Computed values

The (110) facet of AlMn2Ti (Fm-3m) (10.4 Å thin film) was studied in WC (remark: doubtful: it includes the strain energy of another functional's geometry), where its surface energy equals 2.57 J/m2.
The (010) surface of SrMgSn (Pnma) (9.7 Å film) was studied in r2SCAN+rVV10 (remark: doubtful: it includes the strain energy of another functional's geometry), where its surface energy equals 0.91 J/m2.
An Al dopant on a Ga site (site 1 of 2) in GaInScN3 (C2/m) (substitution level 1/4) was studied in PET-MAD-S 1.6 (machine-learned potential), where its substitution energy equals -2.17 eV.
Cu4PtCo (P-3m1) was studied in HSE12s, where its density of states within about 0.2 eV of the Fermi level equals 0.263 states/eV per atom, its spin polarisation near the Fermi level equals -11.29 % and its largest spin moment on one atom equals 1.957 μB.
The (10-10) facet of Zr2Hf (P6/mmm) (4.3 Å thin film) was studied in SevenNet-0 (machine-learned potential), where its surface energy equals 1.45 J/m2.
Cr3Si-type NiV3 was studied in GGA-PBEsol, where its volume equals 12.2 Å³/atom.
Within DFT-LDA, the (11-20) facet of Ir3Si2 (P-3m1) (6.0 Å thin film) is found to have a density of states within about 0.2 eV of the Fermi level of 0.618 states/eV per atom.
In the lab, As2Se3 (P21/c) shows a formation enthalpy of -85.9 kJ/mol (at 298 K, by fluorine combustion calorimetry). As2Se3 (C2/m) was studied in r2SCAN+rVV10 (remark: doubtful: it includes the strain energy of another functional's geometry), where its formation energy equals -0.12 eV/atom.
The (010) surface of BaMnF4 (Cmc21) (7.5 Å film) was studied in LDA+U (remark: not the ground state; doubtful: it includes the strain energy of another functional's geometry), where its surface energy equals 0.47 J/m2.
A neutral La vacancy in Zn2Ir2LaB (P4/mmm) (24 atoms/cell) was studied in GGA-PBEsol, where its density of states within about 0.4 eV of the Fermi level equals 0.350 states/eV per atom.
Within HSE06 hybrid DFT, Zr3PtRhPdAlIn2 (Pm) is found to have a formation energy of -0.96 eV/atom.
Within r2SCAN meta-GGA, a Ni dopant on a Pt site (next to 2 Ag and 10 Pt) in Ag3Pt13 (P-6m2) (substitution level 1/26) is found to have a density of states within about 0.4 eV of the Fermi level of 0.979 states/eV per atom, a spin polarisation near the Fermi level of -3.09 % and a largest spin moment on one atom of 1.159 μB.